According to GGA-PBEsol, Fe₃N₄ (Fd3̄m) has a V/N of 8.8 Å3/atom.

According to SevenNet-0 (machine-learned potential), YAgOS (R3m) has a V/N of 17.6 Å3/atom.

At the GGA-PBEsol level, Cu₃Mg₂CdSb₄ (P4̄2m) (at 2 GPa) shows a V/N of 23.3 Å3/atom.

At the RPBE level, Sn₃C₂Ge (I4̄m2) (+0.75% axial strain in the [110] direction) shows a V/N of 21.4 Å3/atom.

According to GGA-PBEsol, germanium diselenide (GeSe₂) (I4̄2d) (+1.5% axial strain in the [001] direction) has a V/N of 27.0 Å3/atom.

According to MACE-MPA-0+D3(BJ) (machine-learned potential), β-germanium nitride has a V/N of 12.5 Å3/atom.

According to DFT-LDA, zirconium titanate (ZrTiO₄) (P4̄m2) has a V/N of 10.1 Å3/atom.

According to PBE+U, BiNiTiO₅ (P1̄) has a V/N of 14.0 Å3/atom.

When Ag (Fm-3m) is measured, the volume is 17.05 Å³/atom (293 K, diffraction). At the MS2 level, silver (Ag) (R3̄m) shows a V/N of 16.9 Å3/atom.

At the PET-OMat-S (machine-learned potential) level, SrCrO₂ (P4/mmm) shows a V/N of 14.4 Å3/atom.

According to GGA-PBE, TiTa₂Nb₂Ru₅ (P4/mmm) ((001) plane strained biaxially by -1.5%) has a V/N of 15.5 Å3/atom.

According to SevenNet-0 (machine-learned potential), CdMgW₂O₈ (P2) has a V/N of 12.4 Å3/atom.